First-principles data

DFT-PBE gives zinc-blende AlP in F-43m (at 1 GPa) a calculated lowest direct bandgap of 3.320 eV. Experimentally, AlP (F-43m) at ambient pressure has a smallest direct gap of 3.62 eV.

DFT-PBEsol gives VTiC2 in P4/mmm an electronic density of states near the Fermi level (within about 0.2 eV) of 0.420 states/eV per atom, an average Fermi velocity of 4.343 10⁵ m/s, a Voigt–Reuss–Hill shear modulus of 212.4 GPa, a polycrystalline Young's modulus (Hill) of 513.9 GPa, a second-order elastic constant C11 of 565.4 GPa and a second-order elastic constant C12 of 188.7 GPa.

DFT-PBEsol gives ZrWAlC in P63mc a lowest zone-center optical phonon frequency (negative if imaginary) of 65.19 cm^-1, an e-ph resistivity at 300 K (I ∥ ab) of 25.20 micro-ohm cm, a phonon-limited resistivity along the c axis at 300 K of 103.9 micro-ohm cm, a dimensionless electron–phonon coupling λel-ph of 0.427 and a 300 K electron mean free path of 5.601 nm.

DFT-PBEsol gives CaF2-type Ga2Au (cell parameters taken from PtGa2) an average nearest-neighbour interatomic distance of 2.564 Å and a ⟨d⟩ from the Au site to its 8 NNs of 2.564 Å.

DFT-PBEsol gives RuNiGe2 in P4/mmm an electronic density of states near the Fermi level (within about 0.2 eV) of 0.507 states/eV per atom, an average Fermi velocity of 4.210 10⁵ m/s, a Voigt–Reuss–Hill shear modulus of 46.64 GPa, a polycrystalline Young's modulus (Hill) of 129.5 GPa, a second-order elastic constant C11 of 282.6 GPa and a second-order elastic constant C12 of 142.6 GPa.

DFT-PBEsol gives hexagonal close-packed zirconium (-1.2% uniaxial strain parallel to [11-20]) a mean transverse normal strain of 0.382 %.

r²SCAN+D3(BJ) gives zinc-blende cadmium telluride in F-43m (+1.6% uniaxial strain parallel to [110]) an energy relative to the unstrained structure of 1.046 meV per atom and a σ_uniaxial (tensile > 0) of 0.615 GPa.

PET-OMAD-S (machine-learned potential) gives rock-salt ZrC in Fm-3m (at 1.5 GPa) a mean coefficient of linear thermal expansion at T = 300 K of 4.277 ×10⁻⁶ K⁻¹ and a Gruneisen gamma at 300 K of 1.182. When ZrC (Fm-3m) at ambient pressure is measured, the linear thermal expansion coefficient is 6.82 10⁻⁶/K.

DFT-PBEsol gives ringwoodite (magnesium orthosilicate) (+2.4% uniaxial strain parallel to [001]) a me* of 0.38 m_0.

DFT-PBEsol gives NbVHfN3 in I4mm (remark: not the ground state; doubtful) a calculated band gap Eg of 0.00 eV.

DFT-PBEsol gives cubic magnesium silicide an a-axis length of 6.321 Å, a density of 2.017 g/cm^3, an average nearest-neighbour interatomic distance of 2.737 Å, a d_min(Mg–first shell) of 2.737 Å and a distance from Mg to its farthest first-shell neighbor of 2.737 Å. As measured, Mg2Si (Fm-3m) has a = 6.338 Å (cubic) and a density of 1.94 g/cm³ (fluorite, 293 K).

DFT (LDA) predicts that YLiS2 in R-3m has a Voigt–Reuss–Hill shear modulus of 35.14 GPa, a polycrystalline Young's modulus (Hill) of 87.55 GPa, a second-order elastic constant C11 of 128.0 GPa, a second-order elastic constant C12 of 35.94 GPa and a second-order elastic constant C13 of 29.09 GPa.

DFT-PBEsol predicts that SiSn in P-6m2 has a V/N of 26.8 Å³ per atom.

PET-OMAD-S (machine-learned potential) gives In in Cmce a B0 of 39 GPa. In experiments on In (I4/mmm), the bulk modulus is 41.1 GPa (300 K).

DFT-PBEsol predicts that PdCuSnSb in P3m1 (on the lattice of PdAuSnSb) has an average nearest-neighbour interatomic distance of 2.772 Å and a ⟨d⟩ from the Cu site to its 8 NNs of 2.797 Å.

DFT-PBEsol gives zinc-blende boron arsenide (under biaxial strain of +1.2% in the (110) plane) a V/N of 13.9 Å³ per atom. In the lab, unstrained BAs (F-43m) shows a volume of 13.63 Å³/atom (diffraction).